Computed values

crystal; symmetry; case; experiment; theory; remark; result
WMoSSe3; P3m1; In substituting for Mo, 1 in 4; -; DFT-LDA; -; calculated ε(lowest unoccupied) − ε(highest occupied) 0.000 eV
GaAl₃Sb₂As₂; Pm; -; -; r2SCAN meta-GGA; -; "a-axis lattice constant 6.878 Å; lattice parameter b 4.180 Å; unit-cell edge length c 7.229 Å"
Ca₃SiGe₅; R3; -; -; DFT (PBEsol); -; DOS within ~0.4 eV of EF 0.147 states/eV per atom
Ge₂SnN₄; Pm; -; -; PET-OMAD-S (machine-learned potential); -; volume per atom 13.5 Å^3/atom
layered hexagonal aluminium nitride; -; (10-10) slab, 11.5 Å thick film; AlN (F-43m): smallest direct gap = 5.93 eV (film, spectroscopic ellipsometry); HSE06@PBE; -; calculated Eg (direct) 2.856 eV
TaNb₂N₃; P-6m2; Se_N defect (next to 6 Nb), substitution level 1/12; -; DFT (PBEsol); -; DOS within ~0.4 eV of EF 0.126 states/eV per atom
YScV2Si4S4; I4mm; -; -; DFT (PBE); doubtful: it includes the strain energy of another functional's geometry; formation energy from the elements -0.82 eV per atom
Ge3Si3N8; Pm; C substituting for N (site 1 of 8), 6.25% C; -; DFT (PBE); -; "calculated largest energy gap near the Fermi level 1.503 eV; calculated ε(lowest unoccupied) − ε(highest occupied) 0.556 eV"
SnSSe; Cm; -; -; r²SCAN+rVV10; -; electron effective mass m* 0.37 mₑ
Pt₃Au; C2/c; (0 0 1) slab, 4.6 Å thick film; -; PW91; -; work function Φ 5.71 eV
CuPt-ordered InAlP2; R3m; -; Al0.5In0.5P (alloy, F-43m): smallest direct gap = 2.61 eV (film, 6e+17 carriers per cm³, p-type cladding layer in laser structure, photoreflectance); HSE06 hybrid DFT; -; calculated Eg (direct) 2.272 eV
B2 CoFe; Pm-3m; (110) surface, 12.1 Å film; -; DFT (PBE); -; "density of states at the Fermi energy 0.591 states/eV per atom; spin polarization ratio near the Fermi energy -43.81 %; highest spin magnetic moment among all atomic sites 2.899 μ_B"